First-principles data

1. FeO (I-4m2): r2SCAN+U average volume per atom 12.0 Å^3/atom; vs experimental value: FeO (R-3m): volume 10.05 Å³/atom (10 K, diffraction)
2. NbRuS4 (niobium ruthenium sulfide) (Pc): r2SCAN+rVV10 E_form -0.92 eV/atom
3. BiFe3O6 (bismuth iron oxide) (R-3): r2SCAN+U+rVV10 theoretical density 6.34 g/cm3, signed distance to the hull of all other phases (positive above) 71 meV atom⁻¹
4. CuAuGa2Al2 intermetallic (P4mm): r2SCAN meta-GGA E_form -0.25 eV/atom
5. Nb3TeI6Br (P3m1): HSE06 hybrid DFT calculated minimum direct band gap 1.16 eV
6. HgTe (mercury telluride) (Pnma): HSE06 hybrid DFT calculated band gap E_g 0.55 eV; vs experimental value: HgTe (phase not stated): band gap 0.0 eV (zero-gap material)
7. ordered Hg0.4Zn0.6O (P-3m1): r2SCAN+rVV10 E_form -1.03 eV/atom
8. Cm2Zr2O7 (Fd-3m): r2SCAN meta-GGA calculated band gap E_g 2.82 eV